DFT results

When In2GaBSb3P (Pmm2) is calculated with DFT-HSE06, the atomic volume is 26.4 Å3/atom.

We ran r2SCAN+D3(BJ) on AlS (P63/mmc) (at 1.5 GPa) and found that its atomic volume is 20.8 Å3/atom.

When Hf2RuCu (Fm-3m) (+1.6% uniaxial strain along [110]) is calculated with r2SCAN+SOC, the atomic volume is 16.9 Å3/atom.

When Hf2TiSe6 (C2/m) is calculated with rVV10, the atomic volume is 24.7 Å3/atom.

We ran HISS on Hf2Ti2O (P-3m1) and found that its atomic volume is 16.3 Å3/atom.

When Ag2PtCuAl2 (C2) is calculated with DFT-PBEsol (remark: doubtful: the cells may differ in a second way, such as a distortion that only some of them made, so their differences needn't come from the stated change), the atomic volume is 15.1 Å3/atom.

When In4GeBi2S (I-42m) is calculated with DFT-PBEsol, the atomic volume is 32.5 Å3/atom.

We ran DFT-PBEsol on BGa3P3Sb (P3m1) and found that its atomic volume is 19.6 Å3/atom.

When CsK2P (Fm-3m) is calculated with DFT-r2SCAN, the atomic volume is 33.5 Å3/atom.

When ZrN (P-62m) is calculated with DFT-PBEsol, the atomic volume is 12.9 Å3/atom. Experimentally, ZrN (Fm-3m) has a volume of 11.99 Å³/atom (diffraction).

When beta-GaS (+3% uniaxial strain along [11-20]) is calculated with rVV10, the atomic volume is 22.6 Å3/atom. In experiments on unstrained GaS (P63/mmc), the volume is 21.57 Å³/atom (diffraction).

We ran Stillinger-Weber (force field) on ordered Zn0.25Cd0.75Te (R3m) and found that its atomic volume is 32.4 Å3/atom.